{"formula": "Ti₄Se₃Te₅", "sg": "Pm, monoclinic", "case": "lattice fixed to that of Mo₄Se₃Te₅", "xc": "rev-vdW-DF2", "density of electronic states g(E) within roughly 0.4 eV on either side of the Fermi level [states/eV per atom]": 0.518}
{"formula": "Zr₂Cr₂Mg₂O₉", "sg": "P3̄c1, trigonal", "xc": "PBE+U", "theoretical k-mesh bandgap (can be wider than the actual bandgap, values under 0.1 eV given as 0) [eV]": 3.53}
{"formula": "SnTiSe₄", "sg": "Imma, orthorhombic", "xc": "SCAN", "remark": "doubtful: it includes the strain energy of another functional's geometry", "formation energy [eV per atom]": -0.74}
{"formula": "Mo₂W", "sg": "I4/mmm, tetragonal", "xc": "DFT (PBEsol)", "density of electronic states g(E) within roughly 0.2 eV on either side of the Fermi level [states/eV per atom]": 0.580}
{"formula": "Cd₆SeSTe₄", "sg": "P3, trigonal", "xc": "Stillinger-Weber (force field)", "volume [Å³ per atom]": 31.2}
{"formula": "ThCr2Si2-type Rh₂BaAs₂", "sg": "I4/mmm, tetragonal", "xc": "PET-OMat-S (machine-learned potential)", "volume [Å³ per atom]": 21.9}
{"formula": "Si₂COS", "sg": "Cc, monoclinic", "case": "-0.8% uniaxial deformation along [010]", "xc": "DFT (PBEsol)", "remark": "doubtful", "electron effective mass [m_0]": 0.63}
{"formula": "AlInN₂", "sg": "P3m1, trigonal", "xc": "DFT (PBE)", "formation energy [eV per atom]": -0.53}
{"formula": "VTi₂HfO₈", "sg": "Pmmm, orthorhombic", "case": "[010], [001] shear strain component = +5.4%", "xc": "PBE+U", "largest atomic spin magnetic moment [μB]": 1.063}
{"formula": "B2SbAs", "sg": "Pm", "xc": "DFT-LDA", "volume [Å³ per atom]": 15.5}
{"formula": "NbTaI₈", "sg": "P422, tetragonal", "xc": "DFT (PBEsol)", "formation energy [eV per atom]": -0.63}
{"formula": "ScB₂N₃", "sg": "C2/m, monoclinic", "case": "lattice fixed to that of AlB₂N₃", "xc": "HSEsol", "theoretical direct band gap [eV]": 2.830}
{"formula": "Ga₄Te₂SeS", "sg": "P3m1, trigonal", "xc": "PBEsol0", "theoretical direct band gap [eV]": 1.669}
{"formula": "VCr3Si4", "sg": "R3", "case": "+2.4% biaxial strain in the (0001) plane, other dimensions held", "xc": "DFT-LDA", "density of electronic states g(E) within roughly 0.2 eV on either side of the Fermi level [states/eV per atom]": 0.933, "E_strain [meV atom⁻¹]": 21.00, "half-trace of the in-plane stress tensor (compression negative) [GPa]": 11.07}
{"formula": "GaInSeTe", "sg": "P6̄m2, hexagonal", "xc": "MACE-MPA-0+D3(BJ) (machine-learned potential)", "K0 [GPa]": 28}
{"formula": "Si₅CGe₄", "sg": "R3m, rhombohedral", "case": "+3% biaxial strain parallel to (0001), zero out-of-plane strain", "xc": "r²SCAN+SOC", "theoretical bandgap energy [eV]": 0.00}
{"formula": "Ga₂SeS", "case": "freestanding sheet, biaxially strained in plane by +1.5%", "xc": "PET-OMAD-S (machine-learned potential)", "remark": "without LO-TO splitting", "highest optical phonon frequency at Γ [1/cm]": 323}
{"formula": "PbSn₂Si₅", "sg": "Cmm2, orthorhombic", "case": "biaxial ε∥ = +1%, (001) plane", "xc": "DFT (r2SCAN)", "unit cell dimension a [angstrom]": 8.329, "unit-cell parameter b [angstrom]": 8.448, "c [angstrom]": 5.884, "crystallographic density Dx [g cm⁻³]": 4.693, "average nearest-neighbor distance [angstrom]": 2.500, "min. Pb–1NN distance [angstrom]": 2.632}
{"formula": "Sr2RuNbO6", "sg": "I4/m", "xc": "MACE-MPA-0 (machine-learned potential)", "lowest zone-center optical phonon frequency (negative if imaginary) [1/cm]": -45.10}
{"formula": "Hf₃GeO₈", "sg": "Pmmm, orthorhombic", "xc": "PET-MAD-S 1.6 (machine-learned potential)", "volume [Å³ per atom]": 11.8}
{"formula": "Ga₂InP₂As", "sg": "P3m1, trigonal", "case": "under 6 GPa", "xc": "GW (G0W0 from PBE)", "theoretical bandgap energy [eV]": 1.04}
{"formula": "HgBi2", "sg": "P6/mmm", "xc": "DFT-LDA", "density of electronic states g(E) within roughly 0.2 eV on either side of the Fermi level [states/eV per atom]": 0.472, "mean Fermi speed [10⁵ m/s]": 10.29, "polycrystalline shear modulus in the Voigt-Reuss-Hill approximation [GPa]": 14.09, "Young's modulus (Voigt–Reuss–Hill average) [GPa]": 38.99, "elastic stiffness constant C11 [GPa]": 77.72, "elastic stiffness constant C12 [GPa]": 58.37}
{"formula": "cubic potassium metatantalate", "case": "-1.5% uniaxial deformation along [110]", "xc": "GW (G0W0 from PBE)", "theoretical bandgap energy [eV]": 3.38, "measured": "unstrained KTaO3 (Pm-3m): band gap = 3.6 eV (powder, diffuse reflectance absorption spectroscopy)"}
{"formula": "Ru₂Ni", "sg": "Immm, orthorhombic", "xc": "DFT-LDA", "theoretical bandgap energy [eV]": 0.00}